DFT results

KNO2 in Cm was studied in r2SCAN meta-GGA, where its density equals 1.95 g/cm³, its energy above competing phases equals 16 meV/atom and its cohesive energy equals 3.81 eV/atom. In experiments on it, the density is 1.915 g/cm³ (monoclinic).
TlMgF3 in Pm-3m was studied in DFT (PBEsol), where its change of the gap with temperature near 300 K at a fixed lattice equals -1.271 meV/K, its electronic permittivity in PBEsol equals 3.2, its static permittivity in PBEsol equals 15.8 and its mean energy of the polar phonons in PBEsol equals 40 meV.
AlTa2 in Cmmm was studied in DFT (PBE), where its net magnetic moment equals 0.00 μB/atom.
Sr2GaOsO6 in I4/m was studied in r2SCAN meta-GGA, where its largest atomic moment equals 1.33 μB, its magnetisation equals 0.00 T and its lead of parallel spins over the best other order equals -56 meV per magnetic atom.
Within HSE06 hybrid DFT, Ga4IrRe in F222 is found to have a calculated least direct gap of 1.94 eV.
Within r²SCAN+rVV10, cupric sulfate (CuSO4) in Cmcm is found to have a formation energy of -1.25 eV/atom. In the lab, CuSO4 (chalcocyanite, Pnma) shows a formation enthalpy of -184.36 kcal/mol.
Within r2SCAN meta-GGA, NaO5Rb2Re in I4mm is found to have a formation energy of -1.94 eV/atom.
B2Eu3O6 in R-3 was studied in r2SCAN meta-GGA, where its volume equals 13.7 Å³/atom. As measured, B2Eu3O6 (R-3c) has a volume of 13.54 Å³/atom (diffraction).
Br8ReTc in Pc was studied in r²SCAN+rVV10, where its calculated least direct gap equals 1.01 eV.
Within HSE06 hybrid DFT, Pb7Th3Si6O25 in P1 is found to have a calculated band gap of 4.03 eV.
TlLuSe2 in Fd-3m was studied in HSE06 hybrid DFT, where its calculated least direct gap equals 2.02 eV.
Ba2SrF6 in P-62m was studied in r2SCAN meta-GGA, where its net magnetic moment equals 0.00 μB/atom.